Calculations on Ir2Ni2SiGe3 (Pm) (+2% biaxial strain in the (001) plane) with PBEsol yield a N(E) within ~0.2 eV of EF of 0.311 states/eV per atom, a ΔE vs. the undeformed cell of 9.318 meV/atom and an average in-plane stress (tensile positive) of 5.316 GPa.
Calculations on Ti2CAl (R-3m) (at 2 GPa) with r2SCAN yield a N(E) within ~0.2 eV of EF of 0.316 states/eV per atom and an average Fermi velocity of 4.328 10⁵ m/s.
With PBE+D3(BJ), we obtain for Ru3Pd (Pm-3m) a N(E) within ~0.2 eV of EF of 1.187 states/eV per atom, an average Fermi velocity of 5.106 10⁵ m/s, a VRH shear modulus G of 173.8 GPa, a Hill-averaged Young's modulus of 436.1 GPa, a C11 of 471.6 GPa and a C12 of 208.1 GPa.
With AM05, we obtain for SrGeCO (P3m1) a N(E) within ~0.2 eV of EF of 0.956 states/eV per atom and an average Fermi velocity of 1.988 10⁵ m/s.
With revPBE, we obtain for ordered Si1.5Ge0.5C (Imm2) (-1.6% uniaxial strain along [100]) a N(E) within ~0.2 eV of EF of 0.129 states/eV per atom.
Calculations on HfNiSi4 (R-3m) with r2SCAN yield a N(E) within ~0.2 eV of EF of 0.298 states/eV per atom.
With PBE, we obtain for HfMoP2 (P-3m1) a N(E) within ~0.2 eV of EF of 0.412 states/eV per atom and an average Fermi velocity of 3.858 10⁵ m/s.
Calculations on PbInLa (I4_1md) with PBE yield a N(E) within ~0.2 eV of EF of 0.628 states/eV per atom.
Calculations on AlNbTiC (P-6m2) (+1% biaxial strain in the (0001) plane, other dimensions held) with PBEsol yield a N(E) within ~0.2 eV of EF of 0.363 states/eV per atom, a ΔE vs. the undeformed cell of 3.556 meV/atom and an average in-plane stress (tensile positive) of 4.037 GPa.
Calculations on Ag2NiSn (Pmmn) with WC yield a N(E) within ~0.2 eV of EF of 0.412 states/eV per atom.
Calculations on CdLaLiP2 (Pmmm) with AM05 (remark: doubtful) yield a N(E) within ~0.2 eV of EF of 0.258 states/eV per atom.
Calculations on TaNiO4 (Cmmm) with PBE yield a N(E) within ~0.2 eV of EF of 0.333 states/eV per atom, a spin polarisation of the electronic states near the Fermi level of 25.30 %, a VRH shear modulus G of 75.20 GPa, a Hill-averaged Young's modulus of 191.0 GPa, a largest local spin magnetic moment μ_spin of 0.903 Bohr magnetons and a Poisson's ratio (Hill) of 0.270.
Calculations on ordered InGa0.5Al0.5Se3 (R3) (+3% uniaxial strain along [0001], other dimensions held) with PBE (remark: doubtful) yield a N(E) within ~0.2 eV of EF of 0.024 states/eV per atom.
With AM05+SOC, we obtain for hexagonal close-packed Ir a N(E) within ~0.2 eV of EF of 1.183 states/eV per atom.
With r2SCAN, we obtain for Nb3Zr2N5 (R-3m) (at 3 GPa) (remark: doubtful) a N(E) within ~0.2 eV of EF of 0.441 states/eV per atom.
Calculations on an atomically thin sheet of GeIn2Te4 (-1.5% biaxial strain in its plane) with PBEsol yield a N(E) within ~0.2 eV of EF of 0.238 states/eV per atom, a ΔE vs. the undeformed cell of 3.540 meV/atom and an average in-plane stress σ2D (+ tensile, − compressive) of -1.802 N/m.
With PBE, we obtain for NbRuSr2O6 (I4/m) (-4.5% biaxial strain in the (001) plane) a N(E) within ~0.2 eV of EF of 0.286 states/eV per atom, a spin polarisation of the electronic states near the Fermi level of -87.41 %, a largest local spin magnetic moment μ_spin of 0.753 Bohr magnetons, a ΔE vs. the undeformed cell of 52.65 meV/atom and an average in-plane stress (tensile positive) of -14.98 GPa.
With PBEsol, we obtain for Ta2S5 (Cmmm) (at 3 GPa) a N(E) within ~0.2 eV of EF of 0.528 states/eV per atom.
With PBE, we obtain for Ti4Hf2CN (P-3m1) (on the lattice of Ti4V2CN) a N(E) within ~0.2 eV of EF of 0.702 states/eV per atom.
With LDA, we obtain for rock-salt TiN (Fm-3m) a N(E) within ~0.2 eV of EF of 0.405 states/eV per atom and an average Fermi velocity of 7.289 10⁵ m/s.
Calculations on Pt3NiSi4 (Pm) (+1% biaxial strain in the (100) plane) with vdW-DF-C09 yield a N(E) within ~0.2 eV of EF of 0.290 states/eV per atom.
With PBEsol, we obtain for RuRe (P3m1) (-1.5% biaxial strain in the (0001) plane) a N(E) within ~0.2 eV of EF of 0.746 states/eV per atom, a ΔE vs. the undeformed cell of 15.78 meV/atom and an average in-plane stress (tensile positive) of -12.63 GPa.
Calculations on TiCuO2 (R-3m) (+4.5% biaxial strain in the (0001) plane) with WC yield a N(E) within ~0.2 eV of EF of 0.803 states/eV per atom and an average Fermi velocity of 2.059 10⁵ m/s.
Calculations on PdTiSi2 (P2_1/m) (+0.8% biaxial strain in the (100) plane) with PBE yield a N(E) within ~0.2 eV of EF of 0.351 states/eV per atom, a ΔE vs. the undeformed cell of 0.944 meV/atom and an average in-plane stress (tensile positive) of 1.334 GPa.
With PBE, we obtain for VHfN2 (P-6m2) a N(E) within ~0.2 eV of EF of 0.451 states/eV per atom and an average Fermi velocity of 3.221 10⁵ m/s.
With PBE, we obtain for bcc Fe (Im-3m) a N(E) within ~0.2 eV of EF of 0.964 states/eV per atom, an average Fermi velocity of 3.961 10⁵ m/s, a spin polarisation of the electronic states near the Fermi level of 39.99 % and a largest local spin magnetic moment μ_spin of 2.253 Bohr magnetons. Experimentally, Fe (Im-3m) has an ordered moment of 2.22 μB (bcc, for Fe, polarised neutron diffraction).
With r2SCAN, we obtain for SrCd2Ge2 (I4/mmm) (on the lattice of SrZn2Ge2) a N(E) within ~0.2 eV of EF of 0.241 states/eV per atom.
Calculations on Co6MoTa (P-6m2) (-0.75% biaxial strain in the (0001) plane) with PBEsol yield a N(E) within ~0.2 eV of EF of 0.954 states/eV per atom, a ΔE vs. the undeformed cell of 2.349 meV/atom and an average in-plane stress (tensile positive) of -4.520 GPa.
With PBEsol+D3(BJ), we obtain for romarchite (SnO) (+0.5% biaxial strain in the (001) plane) a N(E) within ~0.2 eV of EF of 0.033 states/eV per atom.
With PBE+D3(BJ), we obtain for TaInSe4 (P2/m) a N(E) within ~0.2 eV of EF of 0.241 states/eV per atom.
With PBE+D3(BJ), we obtain for NiPS3 (C2/m) (+2% uniaxial strain along [100]) (remark: not the ground state) a N(E) within ~0.2 eV of EF of 0.287 states/eV per atom, a spin polarisation of the electronic states near the Fermi level of -2.90 %, a largest local spin magnetic moment μ_spin of 1.189 Bohr magnetons, a ΔE vs. the undeformed cell of 2.740 meV/atom and a uniaxial tensile stress (negative in compression) of 2.537 GPa. Experimentally, unstrained NiPS3 (monoclinic layered honeycomb, C2/m) has an ordered moment of 1.05 μB (for Ni, quoted from earlier experiment).
With WC, we obtain for In4Pd (C2/m) a N(E) within ~0.2 eV of EF of 0.374 states/eV per atom.